Computed values

Formula  Space group  System  experiment  Theory  Remark  Result
In2TeSe  P1  -  -  HSE06+D3(BJ)  doubtful: it relaxed to a cell whose proportions differ from the given one's by over 8%  calculated E_gap 1.25 eV
YInBr6  C2  -  -  r²SCAN+rVV10  -  average electron effective mass 0.72 m₀
B1 MgO  -  +1.5% shear strain between [001] and [110]  unstrained MgO (rocksalt, Fm-3m): highest zone-centre phonon = 396 cm⁻¹ (single crystal, 300 K, infrared spectroscopic ellipsometry)  DFT-PBEsol  without LO-TO splitting  highest Γ-point phonon frequency 388 cm^-1
HfZr2Au  P4/mmm  -  -  DFT-PBEsol  -  electronic density of states near the Fermi level (within about 0.2 eV) 0.748 states/eV per atom; mean Fermi speed 2.754 10⁵ m/s
NbRh2Pt  P4/mmm  -  -  DFT-r2SCAN  -  calculated density 13.84 g/cc; average nearest-neighbor distance 2.746 Å; unit-cell parameter a 3.931 Å; c 3.835 Å; average distance from the Rh site to its 12 nearest neighbors 2.757 Å
Cu3Au-type TiIr3  -  at 2 GPa  TiIr3 (Pm-3m) at ambient pressure: volume = 14.21 Å³/atom (diffraction)  DFT-HSE06  -  mean atomic volume 14.0 Å³ per atom
TaNiGa  F-43m  -2% biaxial strain in the (001) plane  -  DFT-HSE06  -  calculated E_gap 0.23 eV
CsRb3N6I2  P4  -  -  DFT-PBEsol  -  ΔHf -0.70 eV per atom
Sn5Ge2Si3  R3m  -  -  DFT-HSE06  -  mean atomic volume 27.9 Å³ per atom
Ag2In  Cmcm  -  -  DFT-HSE06  -  mean atomic volume 19.3 Å³ per atom
Ba2Sr2SSe3  Pmmm  -  -  DFT-PBEsol  -  average electronic part of the relative permittivity 5.329; long-wavelength index of refraction (isotropic average) 2.308
TaTiW2  P2/m  -  -  DFT-HSE06  -  ΔHf 0.00 eV per atom
MgCuAl4  C2/m  on the lattice of MgAgAl4  -  DFT-r2SCAN  -  electronic density of states near the Fermi level (within about 0.2 eV) 0.366 states/eV per atom
Rb4GaI5  I4  -  -  DFT-PBEsol  -  calculated E_gap 3.11 eV
B1 CdO  -  -  volume = 12.95 Å³/atom (diffraction)  DFT (LDA)  -  mean atomic volume 12.6 Å³ per atom
WPd3  I4/mmm  -  -  EAM (force field)  -  mean atomic volume 15.7 Å³ per atom
CaF2  Fm-3m  -1.5% uniaxial strain along [110]  -  PET-OMat-S (machine-learned potential)  -  E_strained − E_unstrained 0.912 meV/atom; uniaxial stress (tension positive) -1.394 GPa
Ba2Sb2O7  Imma  on the lattice of Sr2Sb2O7  -  GW (G₀W₀@r²SCAN)  -  calculated E_gap 3.80 eV
CaLiBi  I4/mmm  -  -  PBEsol+D3(BJ)  doubtful: it includes the strain energy of another functional's geometry  ΔHf -0.73 eV per atom
CdSn4Te5  I4  -  -  optB88-vdW  -  calculated E_gap 0.00 eV
BeAl2SiN4  I-42m  -  -  DFT-PBEsol  doubtful  mh* (harmonic average over directions) 0.712 m₀
Al4P3As  P3m1  -  -  SevenNet-l3i5+D3(BJ) (machine-learned potential)  -  lowest zone-center optical phonon frequency (negative if imaginary) 67.69 cm^-1
IrAg2Cu3  P2/m  -  -  SCAN+rVV10  -  electronic density of states near the Fermi level (within about 0.2 eV) 0.557 states/eV per atom
L12 TiPt3  -  -  -  PBEsol+DMFT  -  largest long-lived d-shell local moment in the paramagnetic state 0.090 μ_B; largest instantaneous d-shell magnetic moment 1.554 μ_B; mass enhancement factor 1.075
TiMoCAs  P63mc  -  -  HSE12+SOC  -  calculated E_gap 0.00 eV
half-Heusler ZrRuTe  -  -  -  PET-OMat-S (machine-learned potential)  -  mean atomic volume 21.0 Å³ per atom
BaNi2Si2O7  I4/mmm  -  -  DFT-PBEsol  not the ground state  electronic density of states near the Fermi level (within about 0.4 eV) 0.310 states/eV per atom; spin polarization ratio near the Fermi energy -2.16 %; highest spin magnetic moment among all atomic sites 1.543 μ_B
Hg3Zn2Te5  I-4m2  -  -  PET-OMat-S (machine-learned potential)  -  mean atomic volume 33.8 Å³ per atom
zinc-blende BP  F-43m  -  highest zone-centre phonon = 794 cm⁻¹ (zinc blende, 300 K, Raman scattering)  BLYP  without LO-TO splitting  highest Γ-point phonon frequency 774 cm^-1
Au2CuSn  P4/mmm  -  -  DFT-HSE06  -  mean atomic volume 17.7 Å³ per atom
HfTi2VN4  P3m1  -  -  DFT-PBEsol  -  B0 295 GPa
In2Ga2AlSb5  R3m  -  -  DFT-r2SCAN  without LO-TO splitting  highest Γ-point phonon frequency 316 cm^-1